{"compound": "BaNb2O6", "space_group": "P4/mmm", "method": "r2SCAN meta-GGA", "V/N [Å^3/atom]": 14, "lab value": "BaNb2O6 (P21/c): volume = 13.86 Å³/atom (diffraction)"}
{"compound": "WBeO4", "space_group": "I41/a", "method": "r2SCAN+U", "V/N [Å^3/atom]": 8}
{"compound": "AgSb2As", "space_group": "P4mm", "method": "r2SCAN meta-GGA", "V/N [Å^3/atom]": 24}
{"compound": "V2FeO6", "space_group": "C2/c", "method": "r2SCAN+U", "V/N [Å^3/atom]": 14}